DFT results

When chalcopyrite AgGaTe2 is calculated with r²SCAN, the theoretical direct band gap is 0.72 eV. In experiments on it, the band gap is 1.32 eV (chalcopyrite, direct).
We ran r²SCAN on IrS2 in Pnma, #62 and found that its formation energy per atom is -0.5 eV per atom. When it is measured, the formation enthalpy is -138 kJ/mol.
We ran RPBE on α-Bi2O2(SeO3) (remark: it relaxed far from the starting structure) and found that its theoretical band gap is 3.0 eV.
We ran HSE06+D3 on Cs2PdSe8 in I4_1/acd, #142 and found that its cell volume per atom is 31 A^3/atom.
When Eu in Im-3m, #229 is calculated with AM05, the spin moment per Eu atom is 7.02 Bohr magnetons. In experiments on Eu (phase not stated), the ordered moment is 5.9 μB (for Eu, 4.2 K, neutron diffraction).
We ran r2SCAN+U, Reuss's bound at 300 K on Cr2O3 in R-3c and found that its bulk elastic modulus is 225 GPa. In experiments on it, the bulk modulus is 231 GPa (eskolaite, corundum type, 300 K).
We ran AM05 on Pd2Ga in Pnma, #62 and found that its a-axis lattice constant is 5.449 Å, its lattice parameter b is 4.046 Å and its unit-cell parameter c is 7.762 Å. Experiment gives it a = 5.483, b = 4.056, c = 7.786 Å (295 K, diffraction, on the paper's own axes).
We ran r2SCAN+U, with HSE06's ε∞ on perovskite KCoF3 in Pm-3m, #221 (remark: the highest of several) and found that its zone-center LO phonon frequency is 528 cm-1.
We ran r²SCAN on Na2WO4 in Fd-3m, #227 (r2SCAN+rVV10 optimized structure) and found that its ε∞ is 2.76.
When Ba2CuTeO6 in C2/m, #12 is calculated with PBE0, the theoretical direct band gap is 4.39 eV.
We ran HSE06+D3 on orthorhombic CoP and found that its bulk elastic modulus is 229 GPa.
We ran r2SCANh on Sr5Nb4O15 in P-3c1, #165 and found that its cell volume per atom is 13 A^3/atom. Experiment gives it a volume of 13.30 Å³/atom (293 K, diffraction).